Zn₄S₂SeTe (P1, no. 1), ordered P1 structure with 58% unlike-atom pairs; DFT-r2SCAN (remark: doubtful: it includes the strain energy of another functional's geometry); formation energy: -0.80 eV per atom
Zn6S2Se3Te (P3m1); PET-MAD-S 1.6 (machine-learned potential); formation energy: -0.84 eV per atom
Nb₃CN₂ (Pmmn, no. 59); DFT-PBE; formation energy: -0.89 eV per atom
Ba₂GdSbO₆ (Fm3̄m, no. 225); PBE+U; formation energy: -3.07 eV per atom
MgZnSc₄O₈ (F4̄3m, no. 216); MACE-MPA-0+D3(BJ) (machine-learned potential); formation energy: -3.31 eV per atom
ZrNbSi4 (F222); DFT-PBE; formation energy: -0.56 eV per atom
LiCl (I4/mmm, no. 139); rev-vdW-DF2; formation energy: -1.94 eV per atom; vs observed: LiCl (Fm-3m): formation enthalpy -408.3 kJ/mol (at 298 K)
PbZrTe₃ (P6₃/mmc, no. 194); PET-OMat-S (machine-learned potential); formation energy: -0.39 eV per atom
PrNiB4 (I4/mmm); DFT-PBE; formation energy: -0.51 eV per atom
Bi₂MnFeO₆ (R3, no. 146); DFT-PBE; formation energy: -1.33 eV per atom
Zn2SSe (P-4m2); DFT-PBE; formation energy: -0.75 eV per atom
Sn6S5Se (P-3m1); DFT-PBE (remark: doubtful: it includes the strain energy of another functional's geometry); formation energy: -0.40 eV per atom
Mg₂Hg₃S₅ (Imm2, no. 44); DFT-PBEsol; formation energy: -0.66 eV per atom
RhCu₂Al₆ (P2/m, no. 10); PET-OMAD-S (machine-learned potential); formation energy: -0.27 eV per atom
AgInSn (Cm, no. 8); DFT-PBEsol (remark: doubtful: it includes the strain energy of another functional's geometry); formation energy: -0.02 eV per atom
Mo2PtSe2Te4 (P3m1); DFT-r2SCAN (remark: doubtful: it includes the strain energy of another functional's geometry); formation energy: -0.23 eV per atom
NaLiNb₂O₆ (R3, no. 146); DFT-PBE; formation energy: -2.57 eV per atom
NbSi₅C₆ (P3m1, no. 156); PET-OMat-S (machine-learned potential); formation energy: -0.11 eV per atom
Cu₆GeGa (Pmm2, no. 25); DFT-PBEsol; formation energy: -0.08 eV per atom
HfZrO₄ (R3̄m, no. 166); DFT-PBEsol; formation energy: -3.57 eV per atom
WMoSe₄ (P3̄m1, no. 164); r²SCAN+rVV10 (remark: doubtful: it includes the strain energy of another functional's geometry); formation energy: -0.67 eV per atom
TaAs (I4₁md, no. 109); WC (remark: doubtful: it includes the strain energy of another functional's geometry); formation energy: -0.58 eV per atom
Ru₃Ir (Pmm2, no. 25); DFT-r2SCAN (remark: doubtful: it includes the strain energy of another functional's geometry); formation energy: -0.04 eV per atom
Cu₂BiSbTe₄ (P2₁/m, no. 11); PBE+D3(BJ); formation energy: -0.04 eV per atom
TiPtSe₄ (P3̄m1, no. 164); PET-MAD-S 1.6 (machine-learned potential) (remark: doubtful: it includes the strain energy of another functional's geometry); formation energy: -0.86 eV per atom
Na₃BrI₂ (P4/mmm, no. 123); PET-OMAD-S (machine-learned potential); formation energy: -1.33 eV per atom
BaCaSn2O6 (Pm); RPBE (remark: doubtful: it includes the strain energy of another functional's geometry); formation energy: -1.89 eV per atom
CoZnO₂ (P3m1, no. 156), ferromagnetic order; DFT-PBEsol; formation energy: -1.03 eV per atom
TaNb₂ZrN₄ (R3m, no. 160); revPBE; formation energy: -1.22 eV per atom
TiNbMo₂ (P2/m, no. 10); SevenNet-l3i5 (machine-learned potential); formation energy: -0.12 eV per atom
SiO2 (C2); MACE-MPA-0 (machine-learned potential); formation energy: -2.91 eV per atom; vs observed: SiO2 (alpha quartz, P3121): formation enthalpy -910.94 kJ/mol
TaNbCN (R3m); PET-MAD-S 1.6 (machine-learned potential); formation energy: -0.98 eV per atom